Compound; Space group; System; Functional; Remark; Volume [Å³ per atom]; experiment
SnGe; C2/m; -3.6% biaxial strain in the (010) plane; GFN1-xTB (tight binding); -; 18.5; -
CeSb5 (cerium antimonide); C2/m, no. 12; -; PBEsol; -; 26.2; -
Ba-Mg-In compound BaMgIn3; I-4m2, no. 119; at p = 3 GPa; r2SCAN; -; 27.6; -
Ag-Pd-Al compound AgPd7Al8; Cm, no. 8; -; r2SCAN; -; 15.5; -
NbS; P-6m2; +2% biaxial strain in the (10-10) plane; PET-MAD-S 1.6 (machine-learned potential); -; 16.1; unstrained NbS (P-6m2): volume 15.55 Å³/atom (diffraction)
CuSr2O2I; R-3m, no. 166; (0001)-plane biaxial strain: -1.6%; HSE06; -; 23.6; -
POCl3; Pmn21, no. 31; -; rev-vdW-DF2; doubtful: two programs disagree under rev-vdW-DF2; 27.7; -
CdHgSe2 (cadmium mercury selenide); P3m1, no. 156; -; r2SCAN; -; 29.3; -
InKP2S7; C2, no. 5; at p = 2 GPa; HSE06; -; 23.9; InKP2S7 (C2) at ambient pressure: volume 24.74 Å³/atom (diffraction)
Sr2CaNSb; Imma; -; r2SCAN; -; 26.4; -
Sn3Ge4Si3; Imm2, no. 44; (001)-plane biaxial strain: -0.75%; SevenNet-0 (machine-learned potential); -; 25.8; -
Kr; P63/mmc, no. 194; at p = 1.5 GPa; LDA; -; 32.9; -
Ca5BiPO2; Cm; -; mBEEF; -; 23.7; -
Ba-Ni compound Ba4Ni; Fdd2, no. 43; (001)-plane biaxial strain: +2%; GAM; -; 56.2; -
Zr-Au compound ZrAu2; Cmmm, no. 65; -; PET-OMat-S (machine-learned potential); -; 18.7; -
Mg-Ru-Pt-In compound MgRuPtIn; P4/mmm, no. 123; -; PBEsol; -; 16.0; -
Tl4SnSe8 (thallium tin selenide); R3m, no. 160; uniaxial strain ∥ [0001]: -2.25%; r2SCAN; -; 29.1; -
CaCu6As2 (calcium copper arsenide); P4/mmm, no. 123; -; PBEsol; -; 14.8; -
Ta4TiFe; C2/m; -; SevenNet-0 (machine-learned potential); -; 16.7; -
SrLiAs (strontium lithium arsenide); P63/mmc, no. 194; -; vdW-DF-C09; -; 23.2; SrLiAs (Pnma): volume 23.13 Å³/atom (295 K, diffraction)
FeCo6Ga3; P21/m; -3% uniaxial strain along [100]; MACE-MPA-0 (machine-learned potential); -; 11.7; -
Hf-Ru-Co compound Hf4Ru3Co; Pmmm, no. 47; (001)-plane biaxial strain: +0.5%; PBEsol; -; 16.2; -
Ni3CoGe2Si2; Amm2, no. 38; -; r2SCAN; -; 12.0; -
BaPdRhGe2; F222; at 1.5 GPa; PBEsol; -; 20.6; -
Al8PAs5Sb2; R3m, no. 160; (11-20)-plane biaxial strain: +0.5%; PBEsol; -; 24.3; -
ZnTiO3; Pnma; -; rigid-ion Morse (force field); -; 10.0; -
Zn5Hg3S6Se2; P3m1, no. 156; (0001)-plane biaxial strain: +1.6%; r2SCAN; -; 23.1; -
W-Cu compound W5Cu; P4/mmm, no. 123; -; r2SCAN+rVV10; -; 15.1; -
Pb2MgZnSe4 (lead magnesium zinc selenide); Pm, no. 6; -; PET-MAD-S 1.6 (machine-learned potential); -; 31.0; -
GaAlCu3NiHf2; P3m1, no. 156; -; r2SCAN; -; 14.7; -
BiTeF; P63mc, no. 186; -; HSE06+D3(BJ); -; 25.6; -
C34H42N6NiS4; P-1, no. 2; -; LDA; doubtful: the cell isn't fully relaxed; 9.2; volume 10.96 Å³/atom (296 K, diffraction)